Calculations on Heusler InMnNi2 with r2SCAN yield a maximum on-site magnetic moment of 3.85 μ_B, a magnetic polarization J of 1.03 T, a magnitude of the spin polarisation of the Fermi-level density of states of 58 % and a ferromagnetic stabilization energy relative to the lowest competing magnetic order of 31 meV per magnetic atom. Experiment gives it an ordered moment of 3.7 μB (for Mn, 15 K, XMCD) and a saturation moment per atom of 1.1 μB. With r2SCAN, we obtain for AlCo3Sc2 (R-3m) (remark: the magnetic order is undecided) a maximum on-site magnetic moment of 1.58 μ_B, a magnetic polarization J of 0.00 T, a magnitude of the spin polarisation of the Fermi-level density of states of 0.00 % and a ferromagnetic stabilization energy relative to the lowest competing magnetic order of -2 meV per magnetic atom. Calculations on Al2Re (Fddd) with r2SCAN (remark: the magnetic order is undecided) yield a maximum on-site magnetic moment of 0.40 μ_B, a magnetic polarization J of 0.14 T, a magnitude of the spin polarisation of the Fermi-level density of states of 25 % and a ferromagnetic stabilization energy relative to the lowest competing magnetic order of 5 meV per magnetic atom. With r2SCAN, we obtain for CuLa4 (I4/m) a maximum on-site magnetic moment of 0.10 μ_B, a magnetic polarization J of 0.00 T, a magnitude of the spin polarisation of the Fermi-level density of states of 0.00 % and a ferromagnetic stabilization energy relative to the lowest competing magnetic order of -15 meV per magnetic atom. With r2SCAN, we obtain for VMg6O8 (Fm-3m) a maximum on-site magnetic moment of 0.77 μ_B, a magnetic polarization J of 0.00 T and a ferromagnetic stabilization energy relative to the lowest competing magnetic order of -2 meV per magnetic atom. With r2SCAN, we obtain for Al4Mo (Cmmm) (remark: the magnetic order is undecided) a maximum on-site magnetic moment of 0.52 μ_B, a magnetic polarization J of 0.11 T, a magnitude of the spin polarisation of the Fermi-level density of states of 6 % and a ferromagnetic stabilization energy relative to the lowest competing magnetic order of 1 meV per magnetic atom. Calculations on MnCa4O5 (C2/m) with r2SCAN yield a maximum on-site magnetic moment of 4.30 μ_B, a magnetic polarization J of 0.00 T and a ferromagnetic stabilization energy relative to the lowest competing magnetic order of -5 meV per magnetic atom. With r2SCAN+rVV10, we obtain for TlHo3S (Pnma) (remark: 4f moments left out; the magnetic order is undecided) a maximum on-site magnetic moment of 0.08 μ_B, a magnetic polarization J of 0.07 T and a magnitude of the spin polarisation of the Fermi-level density of states of 8 %. With r2SCAN+U, we obtain for CrOF (Pmn21) a maximum on-site magnetic moment of 2.34 μ_B, a magnetic polarization J of 0.00 T and a ferromagnetic stabilization energy relative to the lowest competing magnetic order of -8 meV per magnetic atom. Calculations on Ni2MnTi3As6O24 (R3) with r2SCAN+U (remark: the magnetic order is undecided) yield a maximum on-site magnetic moment of 4.10 μ_B, a magnetic polarization J of 0.02 T and a ferromagnetic stabilization energy relative to the lowest competing magnetic order of -5 meV per magnetic atom. Calculations on C38-type AlMnGe with r2SCAN yield a maximum on-site magnetic moment of 2.56 μ_B, a magnetic polarization J of 0.62 T, a magnitude of the spin polarisation of the Fermi-level density of states of 45 % and a ferromagnetic stabilization energy relative to the lowest competing magnetic order of 24 meV per magnetic atom. Experiment gives it an ordered moment of 1.7 μB (Cu2Sb type, for Mn, M(I) site) and a saturation magnetisation of 0.36 T. Calculations on MnRb3O3 (P2_1/c) with r2SCAN yield a maximum on-site magnetic moment of 2.98 μ_B, a magnetic polarization J of 0.00 T and a ferromagnetic stabilization energy relative to the lowest competing magnetic order of -48 meV per magnetic atom.